SevenNet-l3i5 (machine-learned potential) gives ZrIr3B2 in P6/mmm an elastic stiffness c44 of 108.4 GPa, a ν_H of 0.372, a longitudinal wave velocity of the polycrystalline aggregate of 5.116 km/s, a v_t (polycrystal) of 2.307 km/s and a Debye temperature derived from elastic moduli of 327.7 K. PET-MAD-S 1.6 (machine-learned potential) predicts that WC-type NbN ((0001) biaxial strain, ε = -0.5%) has a V/N of 10.9 A^3/atom. Measurements on unstrained NbN (P-6m2) find a volume of 10.44 Å³/atom (diffraction). PW91 gives Ni3Zn2Al in P4/mmm, No. 123 a density of states within about 0.2 eV of the Fermi energy of 0.482 states/eV per atom. rVV10 predicts that SnGeO4 in P-3m1, No. 164 ((0001) biaxial strain, ε = -1%) has a V/N of 12.4 A^3/atom. DFT (PBE) gives CuCoAl2 in Fm-3m, No. 225 a calculated density of 5.887 g/cm3, an average nearest-neighbor distance ⟨d_NN⟩ of 2.528 Å, a lattice constant a of 5.839 Å and an average distance from the Cu site to its 8 nearest neighbors of 2.528 Å. PBE+D3(BJ) gives Ge5S8Se2 in P-3m1 a V/N of 19.9 A^3/atom. PET-OMAD-S (machine-learned potential) predicts that In6PAs5 in P3m1, No. 156 has a lowest optical phonon frequency at Γ (imaginary shown as negative) of 27.93 cm^-1. r2SCAN meta-GGA gives 33R-SiC in R3m (+3% uniaxial strain along [11-20], other dimensions held) a theoretical smallest valence-to-conduction band gap at the same k-point of 3.487 eV. In the lab, unstrained SiC (3C, F-43m) shows a smallest direct gap of 6.0 eV (298 K).